β-Si3N4 [P6_3/m] (-2% (10-10) biaxial strain) was studied in PBEsol, where its average electron effective mass equals 0.68 mₑ. Experimentally, Si3N4 (amorphous) has an electron mass of 0.5 m_e (film, approximate value).

Within PBE+D3(BJ), LiOH [P4/nmm] (-1.6% uniaxial strain along [110]) is found to have an a of 3.478 Å, a ρ of 1.604 g cm⁻³, a nearest-neighbor distance averaged over all atoms of 1.292 Å, a shortest O–X distance (X in the first shell) of 0.969 Å, a longest O bond length in the first coordination shell of 0.969 Å and an average transverse strain of 0.433 %. As measured, unstrained LiOH (red PbO type, P4/nmm) has a = 3.546, c = 4.334 Å. As measured, unstrained LiOH (tetragonal, P4/nmm) has a density of 1.45 g/cm³.

CsCl-type NiMn (-1% (001) biaxial strain) was studied in PET-OMat-S (machine-learned potential), where its atomic volume equals 12.3 Å³ per atom. When unstrained NiMn (Pm-3m) is measured, the volume is 13.23 Å³/atom (diffraction).

Within SevenNet-0 (machine-learned potential), Ga2Al2N3As [P3m1] (under +1.2% shear between [0001] and [1-100]) is found to have an E_strain of 0.208 meV atom⁻¹ and a stress in shear of 0.412 GPa.

Within PBEsol, In2AlPSb2 [Imm2] is found to have an atomic volume of 29.4 Å³ per atom.

Within PBE, GaAlN2 [P3m1] ([1-100] axis strained uniaxially by -2%) is found to have a hole effective mass mh* harmonically averaged over directions of 0.596 mₑ, an E_strain of 4.246 meV atom⁻¹ and an axial stress under uniaxial loading (tensile positive) of -5.946 GPa.

Within PBEsol, LiAuRe2O8 [I-4] (remark: doubtful) is found to have a hole effective mass mh* harmonically averaged over directions of 2.016 mₑ.

Within PBE, Sr2ZrRuO6 [C2/m] ([001] axis strained uniaxially by -0.8%) is found to have an a of 9.883 Å, a lattice parameter b of 5.741 Å, a c-axis length of 5.713 Å, a ρ of 5.808 g cm⁻³, a nearest-neighbor distance averaged over all atoms of 2.120 Å and a shortest O–X distance (X in the first shell) of 1.997 Å.

PbZrCO [P3m1] was studied in rev-vdW-DF2, where its atomic volume equals 19.0 Å³ per atom.

An atomically thin sheet of InGaSe2 (in-plane εxx = εyy = +0.75%) was studied in r²SCAN, where its nearest-neighbor distance averaged over all atoms equals 2.570 Å, its thickness d from the bottommost to the topmost atom equals 5.043 Å, its shortest Ga–X distance (X in the first shell) equals 2.518 Å and its longest Ga bond length in the first coordination shell equals 2.622 Å.

AlBNAs [P-6m2] ([11-20] axis strained uniaxially by -2%) was studied in r²SCAN+rVV10, where its calculated band-gap energy equals 0.00 eV.

Ti3VO8 [Immm] (+0.5% uniaxial strain along [010]) was studied in PBE (remark: doubtful), where its density of electronic states g(E) within roughly 0.4 eV on either side of the Fermi level equals 0.281 states/eV per atom and its DOS spin polarization near EF equals 90.54 %.

Ga2Al3PAs4 [I-4m2] was studied in r²SCAN, where its calculated Eg (direct) equals 1.592 eV.

GaAlCO [P3m1] (at 5 GPa) was studied in MS2, where its calculated band-gap energy equals 0.00 eV.

CaSnHfTiO6 [F-43m] was studied in PBE, where its calculated band-gap energy equals 2.34 eV.

Within PBE, Pb3HfTi2O9 [P4/mmm] is found to have an atomic volume of 13.2 Å³ per atom.